First-principles data

Crystal	Symmetry	System	Functional	Remark	Result	observed
Ba3MnNiO6	C2/c	-	PBE+U	-	largest local spin magnetic moment μ_spin 3.860 μ_B	-
LiGaTe2	-	sheet	r²SCAN	doubtful	work function 5.30 eV	-
ordered AlSe0.5S0.5	-	isolated sheet	r²SCAN	-	electron band mass 0.53 m_e	-
In2GaAl4P7	Imm2	-	MACE-MPA-0 (machine-learned potential)	-	frequency of the lowest Γ-point optical mode (negative values denote imaginary frequencies) 58.21 cm^-1	-
HfTa4C5	Immm	+0.5% uniaxial strain along [001]	PBEsol	-	theoretical band-gap energy 0.00 eV	-
ordered W0.5Mo0.5O3	P2_1	+1.6% (001) biaxial strain	PET-MAD-S 1.6 (machine-learned potential)	without LO-TO splitting	top zone-centre optical mode 991 cm^-1	-
Hf4Nb2CN5	P-3m1	-	TPSS	-	electronic DOS in a window of about ±0.4 eV centered on the Fermi energy 0.238 states/eV per atom	-
MgPb2S2Se	Imm2	-	PBEsol	doubtful	harmonic mean of the directional hole effective masses 0.262 m_e	-
CdP	Pbca	-	PBE	-	harmonic mean of the directional hole effective masses 0.369 m_e	-
ScSbGe2Te2	P4mm	-	RPBE	-	electronic DOS in a window of about ±0.2 eV centered on the Fermi energy 0.477 states/eV per atom	-
Sr2CuO3	Immm	+1.5% biaxial strain in the (001) plane	PBEsol	-	atomic volume 14.6 Å³/atom	unstrained Sr2CuO3 (Immm): volume 14.54 Å³/atom (diffraction)
ordered W0.5Mo0.5S2	P-6m2	external pressure of 6 GPa	PET-OMAD-S+D3(BJ) (machine-learned potential)	-	atomic volume 15.4 Å³/atom	-
CsPbBr2Cl	P4/mmm	-0.8% (100) biaxial strain	PBEsol	-	harmonic mean of the directional hole effective masses 0.141 m_e; E(ε) − E(0) 1.069 meV per atom; ⟨σ∥⟩ (tension positive) -0.508 GPa	-
YInO3	R32	-	SevenNet-0 (machine-learned potential)	-	frequency of the lowest Γ-point optical mode (negative values denote imaginary frequencies) 127.4 cm^-1	-
Td-WTe2	-	-1% uniaxial deformation along [010]	PBE+D3(BJ)	-	atomic volume 24.7 Å³/atom	-
SiZr3O8	R-3m	-	r²SCAN	doubtful: it includes the strain energy of another functional's geometry	E_form -3.21 eV/atom	-
AgTlAsCl	P3m1	at 2 GPa	rev-vdW-DF2	-	atomic volume 28.2 Å³/atom	-
B2 CuZr	-	-1% (111) biaxial strain	PET-MAD-S 1.6 (machine-learned potential)	-	E(ε) − E(0) 1.582 meV per atom; ⟨σ∥⟩ (tension positive) -1.453 GPa	-
Rb4CoVO6	Amm2	-	PBE+U	-	largest local spin magnetic moment μ_spin 2.950 μ_B	-
ordered KCl0.5Br0.5	R-3m	-1.5% uniaxial deformation along [11-20]	HSE06@PBE	-	theoretical direct band gap 5.591 eV	-
CrO	P4_2/mmc	-0.8% (001) biaxial strain	SCAN	doubtful	harmonic mean of the directional hole effective masses 2.396 m_e	-
Sn2AlBiO6	Fm-3m	external pressure of 6 GPa	PBE	-	electronic DOS in a window of about ±0.2 eV centered on the Fermi energy 0.017 states/eV per atom	-
GeSiS4	I-4	-	PET-OMat-S (machine-learned potential)	without LO-TO splitting	top zone-centre optical mode 508 cm^-1	-
ordered Si0.5Sn0.5	Cm	-	PBEsol	-	atomic volume 26.6 Å³/atom	-
HfNiSi2	Pmm2	external pressure of 20 GPa	PBEsol	-	cell length a 3.648 angstrom; b-axis lattice constant 12.45 angstrom; unit cell dimension c 4.556 angstrom; density ρ 9.413 g/cm^3; nearest-neighbor distance averaged over all atoms 2.375 angstrom; smallest first-neighbour distance of silicon 2.268 angstrom	-
BaPbZr2O6	Amm2	external pressure of 9 GPa	PBEsol	-	electron band mass 0.59 m_e	-
1T-TiSe2	-	(0001) in-plane biaxial strain of +3%, no out-of-plane cell relaxation	LDA	-	electronic DOS in a window of about ±0.2 eV centered on the Fermi energy 0.318 states/eV per atom; mean Fermi speed 3.572 10⁵ m/s; E(ε) − E(0) 17.14 meV per atom; ⟨σ∥⟩ (tension positive) 4.381 GPa	-
InScO3	P3m1	-1.2% (11-20) biaxial strain	LDA	-	theoretical band-gap energy 2.15 eV	-
CsCl-type LaZn	Pm-3m	-	PBE+D3	-	atomic volume 25.5 Å³/atom	volume 26.37 Å³/atom (diffraction)
CsKCoF5	Cmcm	-	PBE+U	-	atomic volume 19.9 Å³/atom	-
Ta2Ru3Co3	Pmmm	+4.5% shear strain between [010] and [100]	PET-OMat-S (machine-learned potential)	-	E(ε) − E(0) 13.31 meV per atom; τ 7.045 GPa	-
pyrargyrite Ag3SbS3	R3c	-	PBEsol	-	E_form -0.13 eV/atom	formation enthalpy -141 kJ/mol, or -0.209 eV/atom (298 K, EMF)